At the r2SCAN meta-GGA level, rhombohedral Mn2NiFeO6 (space group R3) (keeping the FeNiTi2O6 lattice) shows a density of states within about 0.2 eV of the Fermi energy of 0.290 states/eV per atom, a spin polarization ratio near the Fermi energy of 4.46 % and a largest single-site spin moment (m_max) of 3.795 μ_B.
According to SevenNet-0 (machine-learned potential), Ag8CuSb3 (space group P3m1) (remark: without LO-TO splitting) has a maximum zone-center phonon frequency (no LO-TO splitting) of 188 cm^-1.
At the HSE06 hybrid DFT level, rhombohedral Li4BaAs2 (space group R-3m) (keeping the BaLi4Sb2 lattice) shows a computed energy band gap of 1.4 eV.
According to PBEsol+DMFT, monoclinic Al6CoWMo (space group P2) has a computed energy band gap of 0.0 eV.
At the DFT (PBEsol) level, SrY3Mg4 (space group P4/mmm) shows a density ρ of 3.306 g/cc, an average nearest-neighbor distance ⟨dNN⟩ of 3.298 Å, a lattice parameter a of 5.456 Å, a cell length c of 7.620 Å and a mean distance d_avg of the 8 nearest atoms from the Y site of 3.308 Å.
At the SevenNet-l3i5 (machine-learned potential) level, Ca4HgPb2 (space group R-3m) shows a compression modulus of 30 GPa.
According to r2SCAN+D4, monoclinic C5H4O3 (space group P21/c) (pressurized to 2 GPa) has a computed energy band gap of 3.6 eV.
As measured, Bi2U (P4/nmm) has a volume of 29.33 Å³/atom (diffraction). At the DFT (PBEsol) level, tetragonal Bi2U (space group P4/nmm) (remark: not the ground state) shows a mean atomic volume of 29 Å³ per atom.
At the MN12-SX level, tetragonal Li2Rb2SeTe (space group P4mm) shows a computed smallest direct gap of 2.662 eV.
According to optB88-vdW, cubic GaZnAgPd (space group F-43m) has a computed energy band gap of 0.0 eV.
At the DFT (PBEsol) level, rhombohedral NiAlO3 (space group R3c) shows an E_form of -2.0 eV atom⁻¹.
According to LAK, orthorhombic BiSc4Se3 (space group Pmmm) (uniaxially strained by +2.4% along [010]) has a density of states within about 0.2 eV of the Fermi energy of 0.568 states/eV per atom.
At the GAM level, trigonal LuBaP2O8 (space group P-3m1) shows a density of states within about 0.4 eV of the Fermi energy of 0.798 states/eV per atom.
At the EAM (force field) level, tetragonal Cu3CoTi4 (space group I4mm) shows a compression modulus of 112 GPa.
According to r2SCAN+D3(BJ), Pd2SnS6 (space group C2/m) has a median optical transition energy of 2.406 eV.
According to r2SCAN meta-GGA, orthorhombic SiSe2 (space group C2221) has an electron band mass of 1.22 m₀.